Calculated properties

At the r2SCAN+DMFT at 600 K level, Sr₄TiTa₃O₁₂ (P4/mmm) (double counting: following, kelvin: 600) shows a magnetic-ion share of the DMFT DOS at the gap edge where that share is smaller (0 if gapless or if a wide band sets the gap) of 0.00 %.
In the lab, KI (NaCl type, Fm-3m) shows a formation enthalpy of -327.6 kJ/mol (298 K). According to r2SCAN+rVV10, B2 KI has a ΔE_f of -1.65 eV per atom.
According to DFT (r2SCAN), the (111) surface of elpasolite-type K2LiFeF6 (Fm-3m) (another cut) (remark: may be polar) has a surface energy γ of 0.97 J m⁻².
According to Boltzmann equation in the hybrid HSE06, BaNd₂MnO₅ (I4/mcm) (temperature: 300) has a mean relative phonon linewidth at room temperature (HSE06) of 5.6 % and a relative weight of the Wigner coherence term in κ_lat at room temperature (BTE with the HSE06 hybrid functional) of 29.04 %.
According to DFT (r2SCAN), Fe₂Ga₅Ge (P1̄) has a ΔE_f of 0.11 eV per atom.
According to r2SCAN+rVV10, CdIn₂SiAs₄ (I4̄2m) has a lattice contribution to the thermal conductivity at room temperature, maximized over direction (Boltzmann equation, r2SCAN functional) of 8.91 W/m-K.
According to Boltzmann equation in the hybrid HSE06, Al4GeO8 (P-4m2) (temperature: 300) has a direction-averaged lattice thermal conductivity κ_lat at room temperature from the HSE06 phonon BTE of 33.30 W/m-K, a lowest principal lattice thermal conductivity (LTC) at room temperature from an HSE06 phonon BTE calculation of 30.87 W/m-K, a ratio of κ_L along the most conductive direction to that along the least conductive at room temperature (Boltzmann transport, HSE06) of 1.12, an average fractional linewidth Γ/ω at room temperature from the HSE06 phonon BTE of 0.65 % and a relative weight of the Wigner coherence term in κ_lat at room temperature (BTE with the HSE06 hybrid functional) of 1.01 %.
At the anisotropic Eliashberg theory in r2SCAN level, Hf2S (P63/mmc) shows a r2SCAN superconducting critical temperature from the anisotropic Eliashberg equations of 0.0 K.
At the r2SCAN+rVV10 level, Hf4S7Cl (P3m1) shows a computed energy gap of 0.00 eV.
In experiments on GaAs (F-43m), the formation enthalpy is -87.8 kJ/mol (at 298 K, by tin solution calorimetry). According to DFT (r2SCAN), wurtzite GaAs (P6₃mc) has a ΔE_f of -0.44 eV per atom.
According to DFT (r2SCAN), K₃PtIn (P6̄m2) has a crystallographic density D_x of 2.99 g/cm^3, an E_hull (compound itself excluded from the hull) of 37 meV/atom and an atomization energy per atom of 2.36 eV per atom.
At the DFT (r2SCAN) level, BaPtO₃ (P6₃cm) shows a net spin moment of 0.00 Bohr magnetons per atom.
According to DFT (r2SCAN), BePt₄S₅ (I4̄m2) (temperature: 300) has a lattice contribution to the thermal conductivity at room temperature, maximized over direction (Boltzmann equation, r2SCAN functional) of 59.19 W/m-K, a r2SCAN-BTE orientationally averaged lattice thermal conductivity at room temperature in the isotopically pure limit of 49.17 W/m-K, a four-phonon (4ph) share of scattering among the phonons responsible for heat transport at room temperature from the Peierls–Boltzmann equation in r2SCAN of 8.0 %, a κ-weighted median phonon MFP (r2SCAN, BTE, 300 K) of 157.5 nm, a κ_ph,a (300 K, r2SCAN BTE) of 59.19 W/m-K and a lattice thermal cond. κ_latt ∥ b (T = 300 K, r2SCAN, Boltzmann eq.) of 59.19 W/m-K.
According to DFT (r2SCAN), AlC₂P (P4̄m2) has a computed minimum direct energy gap of 1.36 eV.
According to hybrid DFT (HSE06), CoAl₅(BO₃)₆ (P3̄) (temperature: 300) has a c-axis lattice thermal conductivity at room temperature from the Boltzmann transport equation with HSE06 of 29.98 W/m-K.
According to DFT (r2SCAN), YSb₂O₄Cl (P42₁2) has a ΔE_f of -2.23 eV per atom.
At the DFT (r2SCAN) level, YCo₂Si₂ (I4/mmm) shows a crystallographic density D_x of 6.05 g/cm^3, an E_hull (compound itself excluded from the hull) of -96 meV/atom, an atomization energy per atom of 5.34 eV per atom and a total density of states (TDOS) at E_F of 0.42 per eV per atom.
At the DFT (r2SCAN) level, LaAlN2 (P212121) shows a crystallographic density D_x of 5.48 g/cm^3 and an atomization energy per atom of 5.79 eV per atom.
According to a fit to the RPA's screening (on r2SCAN's bands), Ba₂Sr₂AsPH₂ (P2₁) has a range-separation parameter of the model dielectric function of 1.17 Å⁻¹.
At the HSE06, with r2SCAN's spin-orbit correction level, CsGeCl₃ (Cmc2₁) shows a computed photodiode band gap of 2.26 eV.
According to DFT (r2SCAN), KBa₁₁Ru₃OsH₂₄O₃F (Pm) has a crystallographic density D_x of 5.51 g/cm^3 and an E_hull (compound itself excluded from the hull) of 42 meV/atom.
At the HSEsol level, CsYSnS₄ (P1̄) shows a static k value of 10.2.
At the DFT (r2SCAN) level, ScZr₄C₄O (R3m) shows a modulus of rigidity (G) of 147 GPa and a Young modulus of 357 GPa.
At the r2SCAN+rVV10 level, CsTaB2O6 (Pmn21) shows a ΔE_f of -2.82 eV per atom.
According to DFT (r2SCAN), Be₄SeO₇ (F4̄3m) (temperature: 450) has a lattice contribution to the thermal conductivity at 450 K, maximized over direction (Boltzmann equation, r2SCAN functional) of 27.47 W/m-K, a r2SCAN-BTE orientationally averaged lattice thermal conductivity at 450 K in the isotopically pure limit of 27.83 W/m-K, a four-phonon (4ph) share of scattering among the phonons responsible for heat transport at 450 K from the Peierls–Boltzmann equation in r2SCAN of 8.1 %, a κ-weighted median phonon MFP (r2SCAN, BTE, 450 K) of 51.5 nm, a κ_ph,a (450 K, r2SCAN BTE) of 27.47 W/m-K and a lattice thermal cond. κ_latt ∥ b (T = 450 K, r2SCAN, Boltzmann eq.) of 27.47 W/m-K.
According to r2SCAN+rVV10, LiY₃MgAs₄(113) surface (P2/m) has a surface energy γ of 0.87 J m⁻².
At the HSE06 with spin-orbit coupling where it matters, over all directions level, BiScO3 (R-3) (carriers: electrons) shows a conduction-band effective mass of 0.98 m₀.
At the DFT (r2SCAN) level, TiNb3 (R-3m) (remark: the magnetic order is undecided) shows a net spin moment of 0.00 Bohr magnetons per atom.
At the hybrid DFT (HSE06) level, ZnThN₂ (Pnma) shows a ΔE_f of -1.03 eV per atom.
At the r2SCAN+rVV10 level, ordered Hg₀.₅Zn₀.₅O (I4̄m2) shows a net spin moment of 0.00 Bohr magnetons per atom.
At the DFT (r2SCAN) level, Mg₆Cd₂SeS₇ (I4/mmm) shows a lattice contribution to the thermal conductivity at room temperature, maximized over direction (Boltzmann equation, r2SCAN functional) of 4.65 W/m-K.
At the DFT (r2SCAN) level, LiGeTe₂ (P1̄) shows a modulus of rigidity (G) of 11 GPa and a Young modulus of 29 GPa.